Simulation summary

Formula; Space group; Case; Theory; Remark; Result; experimental value
GaAl2In3Se6; -; 2D sheet, +1.5% in-plane biaxial strain; WC; doubtful; ionization energy 6.13 eV; -
GeSi2N4; P2_1/m, #11; (001) in-plane biaxial strain of -1.2%; PBEsol; -; "lattice constant a 7.673 Å; lattice constant b 2.940 Å; lattice constant c 7.839 Å; density 3.974 g/cm³; mean distance to the nearest neighbour 1.748 Å; shortest distance from Si to its first shell of neighbours 1.730 Å"; -
SnZrSSe3; -; 2D sheet, uniaxial Δa/a0 = +3.6%, with a the shortest lattice vector; MACE-MPA-0 (machine-learned potential); -; "energy relative to the unstrained cell 8.494 meV/atom; uniaxial stress, positive in tension 1.708 N/m"; -
Ta3ZrSi4; Pm, #6; -; PET-OMat-S (machine-learned potential); -; bulk modulus 186 GPa; -
ZnGeN2; P3m1, #156; uniaxial strain ∥ [11-20]: +0.8%; PBE; -; lowest optical phonon at the zone centre (negative if imaginary) 117.6 cm⁻¹; -
rutile MoO2; P42/mnm; -; r2SCAN+D3(BJ); -; net moment 0.67 μB/atom; -
ordered W0.75Mo0.25S2; Imm2, #44; -; GFN1-xTB (tight binding); -; calculated smallest direct gap 1.784 eV; W0.75Mo0.25S2 (alloy, P63/mmc): optical gap 1.9 eV (1 layer, reflectance contrast at room temperature)
MoTiHf2O8; P2/m, #10; -; PBE; -; "density 7.284 g/cm³; mean distance to the nearest neighbour 2.026 Å; lattice constant a 4.756 Å; lattice constant b 3.169 Å; lattice constant c 9.511 Å; β of the conventional cell 90.41 °"; -
Al2InScN4; P3m1, #156; -; LDA; -; hole mass (harmonic mean over directions) 0.731 m_e; -
Co21Pt2B6; Fm-3m, #225; -; PBE; -; "density of states within about 0.4 eV of the Fermi level 1.150 states/eV per atom; spin polarisation near the Fermi level -54.15 %; largest spin moment on one atom 1.682 μB"; -
PbSrF4; P4/nmm, #129; -; vdW-DF-C09; -; calculated smallest direct gap 4.068 eV; -
ZnSiN2; R3m, #160; -; WC; -; calculated smallest direct gap 0.870 eV; -
NbTaLi2P2I2; P-6m2, #187; -; PW91; doubtful: it includes the strain energy of another functional's geometry; energy of formation -0.42 eV/atom; -
Ru3Pd; Pm-3m, #221; -; PET-OMat-S (machine-learned potential); -; volume 14.1 Å³/atom; -
MgSnGe2N4; Cm, #8; -; PBE; -; hole mass (harmonic mean over directions) 0.798 m_e; -
Pt6GeSi2; P-62m, #189; (0001) in-plane biaxial strain of -2%; PBE; -; "density of states within about 0.2 eV of the Fermi level 0.237 states/eV per atom; mean in-plane stress, positive in tension -2.449 GPa"; -